Calculated properties

Task: estimate the DFT-LDA result for Fe5Co6Pt (Pmmm, orthorhombic) (shear strain of +5.4% between the [100] and [001] directions).
Answer: average distance from each atom to its closest neighbor 2.341 Å, shortest Fe–neighbor distance in the first coordination shell 2.294 Å and longest Fe bond length in the first coordination shell 2.903 Å

Task: estimate the MACE-MPA-0+D3(BJ) (machine-learned potential) result for SnSi7C8 (Cm, monoclinic) (biaxial ε_∥ = -1%, (001) plane).
Answer: strain energy E_s 3.563 meV atom⁻¹ and average in-plane stress (tensile positive) -5.267 GPa

Task: estimate the SevenNet-0+D3(BJ) (machine-learned potential) result for hexagonal Gd2O3 (P-3m1, trigonal) (uniaxially strained by +1.6% along [0001]).
Answer: volume 14 Å³ per atom
Experimentally, unstrained Gd2O3 (Ia-3) has a volume of 15.70 Å³/atom (diffraction).

Q: What does MACE-MPA-0+D3(BJ) (machine-learned potential) give for SrPbZr2O6 (Pmm2, orthorhombic) (uniaxially strained by -3.6% along [010], zero transverse strain)?
A: The strain energy E_s is 15.93 meV atom⁻¹ and the uniaxial stress σ (positive in tension) is -9.765 GPa.

Q: What does GGA-PBEsol give for Hf2Zr2SnSe10 (R-3m, rhombohedral)?
A: The calculated E_gap is 0.0 eV.

Q: What does GGA-PBEsol give for SnTiO3 (Amm2) (at 2.5 GPa) (remark: doubtful)?
A: The shortest Sn–neighbor distance in the first coordination shell is 2.198 Å.

Q: What does DFT-LDA give for Yb (P63/mmc, hexagonal)?
A: The average Fermi velocity is 2.531 10⁵ m/s and the energy relative to bcc is 15.78 meV atom⁻¹.

Q: What does HSE06@PBE give for Pb3ZrSn2O9 (Pmm2, orthorhombic)?
A: The calculated E_gap is 3.1 eV.

Task: estimate the PBE0@PBE result for AgAuF4 (I4/mcm, tetragonal) (+2% biaxial (001) strain at constant perpendicular cell length).
Answer: calculated E_g^dir 4.034 eV

Task: estimate the PBE+U result for Eu2CdAs2 (Cmc21, orthorhombic).
Answer: maximum atom-resolved spin moment 6.740 μ_B
When Eu2CdAs2 (Cmc21) is measured, the ordered moment is 7 μB (single crystal, for Eu, 1.8 K, magnetization saturated at about 3 T).

Q: What does PBE+D3(BJ) give for AlBN2 (P-6m2)?
A: The calculated E_g^dir is 2.363 eV.

Task: estimate the GGA-PBEsol result for WMoCuAl5 (P4/mmm).
Answer: near-Fermi-level density of states (DOS, window half-width ≈ 0.2 eV) 0.118 states/eV per atom

Q: What does GGA-PBE give for InMo (Pm-3m, cubic)?
A: The bulk modulus is 146 GPa.

Task: estimate the GGA-PBEsol result for LaLuAl2O6 (I-42m, tetragonal).
Answer: electron band mass 0.71 mₑ

Q: What does GGA-PBE give for CuPt-ordered Ga2PAs (R3m, rhombohedral) (P = 1 GPa)?
A: The unit-cell edge length a is 3.958 Å, the unit cell dimension c is 19.40 Å, the volumetric mass density is 4.642 g/cm³, the average distance from each atom to its closest neighbor is 2.400 Å and the avg. NN distance at the Ga site (4 neighbors) is 2.425 Å.

Task: estimate the DFT-LDA result for B2 NiMn (Pm-3m, cubic).
Answer: near-Fermi-level density of states (DOS, window half-width ≈ 0.2 eV) 0.921 states/eV per atom, average Fermi velocity 3.194 10⁵ m/s, spin polarisation of the electronic states near the Fermi level -45.53 % and maximum atom-resolved spin moment 3.178 μ_B

Task: estimate the GGA-PBE result for ZrNiAl (P-62m).
Answer: unit-cell edge length a 6.874 Å, unit cell dimension c 3.537 Å, volumetric mass density 6.089 g/cm³ and average distance from each atom to its closest neighbor 2.587 Å
Measurements on ZrNiAl (P-62m) find a = 6.915 Å (X-ray diffraction).

Task: estimate the HSEsol result for TiSiC2 (R3m, rhombohedral).
Answer: calculated E_g^dir 2.183 eV

Q: What does LAK give for Y3Sc4InN8 (Pm, monoclinic) (P = 1.5 GPa)?
A: The calculated E_g^dir is 1.085 eV.

Task: estimate the SevenNet-l3i5 (machine-learned potential) result for Pb3SnSTe3 (P4/mmm, tetragonal).
Answer: Hill shear modulus 20.43 GPa, Hill Young's modulus E_H 52.15 GPa, elastic stiffness coefficient c11 64.66 GPa, elastic stiffness coefficient c12 40.76 GPa, elastic stiffness coefficient c13 9.50 GPa and elastic stiffness coefficient c33 101.1 GPa

Q: What does SevenNet-l3i5 (machine-learned potential) give for rutile SnO2 (P42/mnm, tetragonal) (remark: without LO-TO splitting)?
A: The highest Γ-point phonon frequency is 724 cm⁻¹.
Experiment gives it a highest zone-centre phonon of 779.2 cm⁻¹ (rutile, powder, Raman).

Q: What does EAM (force field) give for body-centered cubic Au?
A: The volume is 17 Å³ per atom.
As measured, Au (Fm-3m) has a volume of 16.88 Å³/atom (293 K, diffraction).

Q: What does GGA-PBE give for YAl3B2N6 (P3m1, trigonal) (remark: doubtful: it relaxed to a cell whose proportions differ from the given one's by over 8%)?
A: The calculated E_gap is 0.0 eV.

Q: What does WC give for MgZnO2 (P4/mmm, tetragonal) (biaxial ε_∥ = +1%, (001) plane)?
A: The strain energy E_s is 1.494 meV atom⁻¹ and the average in-plane stress (tensile positive) is 2.655 GPa.